Benchmark for Ag2Hg2Te3O12 (P21/c)

Volume: calculated: r²SCAN 13.92 Å³/atom; HSE06 14.22 Å³/atom | measured: 13.68 Å³/atom (295 K, diffraction)